First-principles data

| Compound | Symmetry | System | Functional | Remark | Result | experimental value |
|---|---|---|---|---|---|---|
| CrVO4-type FeVO4 | - | - | r²SCAN | - | B_0 100 GPa | FeVO4 (P2/c): bulk modulus = 174 GPa (high-pressure powder XRD) |
| indium tin fluoride (InSnF3) | No. 8 | (11-1) facet | r²SCAN+rVV10 | - | surface energy γ 0.3 J/m^2 | - |
| sodium praseodymium telluride (NaPrTe2) | No. 166 | - | HSE | - | K_HSE06 28 GPa; modulus of rigidity from HSE06 17 GPa; elastic modulus E at the HSE06 level 43 GPa | - |
| samarium rhodium germanide (Sm2RhGe2) | No. 12 | - | PBEsol+DMFT at 600 K with a fixed double counting | 4f levels left out | magnetic-ion share of the DMFT DOS at the gap edge where that share is smaller (0 if gapless or if a wide band sets the gap) 0.00 % | - |
| CrVO4-type VPO4 | - | - | r²SCAN | - | crystallographic density D_x 3.77 g/cm³; ΔE vs. competing phases -38 meV/atom; cohesive energy 5.79 eV/atom | - |
| InSiS3 | P-31m | - | r²SCAN+rVV10 | - | shear modulus G 20 GPa; Young's modulus 51 GPa | - |
| Zr2NiAl3 intermetallic | No. 166 | - | GGA-PBEsol | - | E_form -0.6 eV/atom | - |
| Sr3TeO4Br2 | No. 38 | - | diffusion Monte Carlo on cohesion (with LDA's fixed nodes, against r²SCAN) | - | DMC correction to E_coh -0.08 eV/atom | - |
| Mn2Fe5Al intermetallic | No. 139 | - | PBEsol+DMFT at 600 K with a fixed double counting | - | magnetic-ion share of the DMFT DOS at the gap edge where that share is smaller (0 if gapless or if a wide band sets the gap) 0.00 %; mean long-time local moment on manganese in dynamical mean-field theory 2.78 μB | - |
| lithium gallium hydride (LiGaH4) | No. 63 | - | r²SCAN | the crystal is unstable | energy required to liberate one H2 molecule -0.05 eV per molecule | - |
| indium chromium fluoride (In3CrF6) | No. 58 | (110) facet | r²SCAN+U | - | ionization potential (IP) 4.8 eV | - |
| V4SiTe4Se4 | No. 216 | - | r²SCAN | - | crystallographic density D_x 5.46 g/cm³; ΔE vs. competing phases 36 meV/atom; cohesive energy 3.95 eV/atom; N(E_F) 0.66 per eV per atom | - |
| potassium calcium bromide (K2Ca3Br8) | No. 12 | - | HSE | - | computed E_g (direct) 5.95 eV | - |
| tin selenide (Sn3Se4) | No. 166 | - | optB86b-vdW | - | exfoliation energy per unit area 26.0 meV/Å²; isolated-layer ionization energy IE (work function if metallic) 5.33 eV; isolated-layer net areal moment density m/A 0 μB per nm²; computed band gap increase from bulk to freestanding monolayer 0.00 eV; vacuum level offset ΔE_vac between the two sides of an isolated layer 0.00 eV | - |
| manganese aluminum germanide (Mn3Al2Ge) | No. 65 | - | r²SCAN | - | shear modulus G 78 GPa; Young's modulus 188 GPa | - |
| Ti2GaN | P63/mmc | - | HSE06 with spin-orbit coupling | - | bandgap calculated using HSE06 with SOC 0.00 eV | - |